Calculated properties

Task: estimate the r2SCAN0 result for gamma-CsPbI3 [Pnma].
Answer: mean atomic volume 48.4 Å^3/atom
Experimentally, it has a volume of 44.51 Å³/atom (295 K, diffraction).

Task: estimate the SCAN result for L12-ordered Mn3Ir.
Answer: mean atomic volume 13.5 Å^3/atom

Task: estimate the MS2 result for MnP-type RhGe.
Answer: mean atomic volume 14.7 Å^3/atom
Measurements on it find a volume of 15.01 Å³/atom (diffraction).

Q: What does BLYP give for olivine-type Cd2GeO4?
A: The mean atomic volume is 14.8 Å^3/atom.
In the lab, it shows a volume of 13.54 Å³/atom (diffraction).

Q: What does r2SCAN-L give for MoI2 [Cmce]?
A: The mean atomic volume is 37.7 Å^3/atom.
When it is measured, the volume is 34.64 Å³/atom (diffraction).

Q: What does optB88-vdW give for spinel HgCr2Se4?
A: The mean atomic volume is 23.0 Å^3/atom.

Task: estimate the r²SCAN result for orthorhombic LaRhO3.
Answer: mean atomic volume 12.5 Å^3/atom
In the lab, it shows a volume of 12.43 Å³/atom (294 K, diffraction).

Task: estimate the vdW-DF-cx result for ZnB12O14(OH)10 [P21/c].
Answer: mean atomic volume 8.9 Å^3/atom
Experiment gives it a volume of 8.94 Å³/atom (296 K, diffraction).

Q: What does vdW-DF-cx give for half-Heusler ErPdBi?
A: The mean atomic volume is 23.9 Å^3/atom.

Task: estimate the BEEF-vdW result for orthorhombic YAlO3 [#62].
Answer: mean atomic volume 10.5 Å^3/atom
As measured, YAlO3 (P63/mmc) has a volume of 12.34 Å³/atom (diffraction).

Task: estimate the LDA result for monoclinic Na2In2SiS6 [#9].
Answer: mean atomic volume 23.5 Å^3/atom
Measurements on it find a volume of 24.43 Å³/atom (293 K, diffraction).

Task: estimate the HSE06 result for rhombohedral RbClO3 [#160].
Answer: mean atomic volume 19.0 Å^3/atom
When it is measured, the volume is 17.51 Å³/atom (diffraction).

Task: estimate the r²SCAN result for La2O2(SO4) [C2/c].
Answer: mean atomic volume 13.7 Å^3/atom

Q: What does LAK give for Ag [Fm-3m]?
A: The mean atomic volume is 19.3 Å^3/atom.
In experiments on Ag (Fm-3m), the volume is 17.05 Å³/atom (293 K, diffraction).

Task: estimate the PBE0 result for orthorhombic Cs2HgSn3S8 [#19].
Answer: mean atomic volume 34.0 Å^3/atom
In the lab, Cs2HgSn3S8 (P212121) shows a volume of 30.25 Å³/atom (293 K, diffraction).

Task: estimate the r2SCAN+D4 result for orthorhombic ZnGeN2.
Answer: mean atomic volume 11.2 Å^3/atom
In experiments on it, the volume is 11.40 Å³/atom (diffraction).